Computed values

rocksalt NbC in Fm3̄m, #225
functional: PBE
lattice constant a: 4.487 Å
theoretical density: 7.713 g/cm3
avg. NN distance rNN: 2.244 Å
experiment: a = 4.47 Å (fcc, 298 K), density 7.85 g/cm³ (face-centred cubic)

Li₂Mg₄CoAu in R3̄m, #166
functional: PBEsol
lattice constant a: 4.516 Å
lattice parameter c: 22.21 Å
theoretical density: 4.660 g/cm3
avg. NN distance rNN: 2.700 Å
distance from lithium to the closest atom in its first coordination shell: 2.702 Å
maximum first-shell bond length around lithium: 3.212 Å

Y2Ru3Ni in R-3m, +3% biaxial strain in the (11-20) plane
functional: PBEsol
lattice constant a: 5.259 Å
lattice parameter c: 13.22 Å
theoretical density: 8.763 g/cm3
avg. NN distance rNN: 2.712 Å
distance from nickel to the closest atom in its first coordination shell: 2.651 Å
maximum first-shell bond length around nickel: 2.689 Å

NaMnVF₆ in P4₂nm, #102, +1% (001) biaxial strain
functional: r2SCAN
lattice constant a: 4.896 Å
lattice parameter c: 9.628 Å
theoretical density: 3.494 g/cm3
avg. NN distance rNN: 1.999 Å
distance from fluorine to the closest atom in its first coordination shell: 1.939 Å
maximum first-shell bond length around fluorine: 2.514 Å

K₂BaV₄O₁₂ in I4̄, #82
functional: PBE+U
lattice constant a: 8.136 Å
lattice parameter c: 10.72 Å

GaAlN₂ in P3m1, #156, +4.5% (0001) biaxial strain
functional: PBEsol
lattice constant a: 3.288 Å
lattice parameter c: 14.90 Å
theoretical density: 4.453 g/cm3
avg. NN distance rNN: 1.938 Å
distance from gallium to the closest atom in its first coordination shell: 1.971 Å
maximum first-shell bond length around gallium: 1.986 Å

Ga₃SeS₂ in C2/m, #12, +1.6% (010) biaxial strain
functional: PBE+D3(BJ)
lattice constant a: 19.30 Å
cell length b: 3.644 Å
lattice parameter c: 8.197 Å
theoretical density: 4.200 g/cm3
avg. NN distance rNN: 2.377 Å
distance from sulfur to the closest atom in its first coordination shell: 2.357 Å

TaRuRhCo in Pmmm, +1.5% uniaxial strain along [010]
functional: PBEsol
lattice constant a: 3.712 Å
cell length b: 3.827 Å
lattice parameter c: 3.800 Å
theoretical density: 13.66 g/cm3
avg. NN distance rNN: 2.656 Å
distance from tantalum to the closest atom in its first coordination shell: 2.656 Å

VSnS₄ in P2/m, #10
functional: PBE+D3(BJ)
lattice constant a: 5.420 Å
cell length b: 3.444 Å
lattice parameter c: 6.273 Å
theoretical density: 4.225 g/cm3
avg. NN distance rNN: 2.407 Å
conventional unit cell angle β: 90.80 degrees

TiO2(B) in C2/m
functional: PBE
lattice constant a: 12.28 Å
cell length b: 3.759 Å
lattice parameter c: 6.625 Å
theoretical density: 3.629 g/cm3
avg. NN distance rNN: 1.863 Å
conventional unit cell angle β: 107.0 degrees
experiment: a = 12.197, b = 3.754, c = 6.535 Å (on the paper's own axes), density 3.73 g/cm³ (TiO2(B), monoclinic)

HfSnS₂Se₂ in Cm, #8, +0.8% (001) biaxial strain
functional: PBEsol
lattice constant a: 12.91 Å
cell length b: 7.539 Å
lattice parameter c: 7.315 Å
theoretical density: 5.846 g/cm3
avg. NN distance rNN: 2.582 Å
distance from sulfur to the closest atom in its first coordination shell: 2.486 Å

Hf₂ZrNbO₈ in Pmm2, #25, +2% (001) biaxial strain
functional: PBEsol
lattice constant a: 3.627 Å
cell length b: 3.627 Å
lattice parameter c: 10.11 Å
theoretical density: 8.356 g/cm3
avg. NN distance rNN: 2.077 Å
distance from oxygen to the closest atom in its first coordination shell: 2.058 Å

MnFePt₂ in Pmmm, #47, under uniaxial strain of +1.6% in the [010] direction
functional: PBE
lattice constant a: 2.760 Å
cell length b: 3.754 Å
lattice parameter c: 5.518 Å
theoretical density: 14.55 g/cm3
avg. NN distance rNN: 2.704 Å
distance from iron to the closest atom in its first coordination shell: 2.701 Å

SnSiO₄ in C2, #5, at p = 4 GPa
functional: PBEsol
lattice constant a: 4.851 Å
cell length b: 9.075 Å
lattice parameter c: 8.238 Å
theoretical density: 3.866 g/cm3
avg. NN distance rNN: 1.699 Å
distance from oxygen to the closest atom in its first coordination shell: 1.621 Å

Zr₃CN in R3c, #161, +1.2% (0001) biaxial strain
functional: PBE
lattice constant a: 5.781 Å
lattice parameter c: 15.84 Å
theoretical density: 6.513 g/cm3
avg. NN distance rNN: 2.296 Å
distance from zirconium to the closest atom in its first coordination shell: 2.291 Å
maximum first-shell bond length around zirconium: 2.350 Å

RuCo2NiSi8 in P2/m, +1% biaxial strain in the (001) plane
functional: PBEsol
lattice constant a: 6.714 Å
cell length b: 3.839 Å
lattice parameter c: 6.600 Å
theoretical density: 5.230 g/cm3
avg. NN distance rNN: 2.313 Å
distance from cobalt to the closest atom in its first coordination shell: 2.268 Å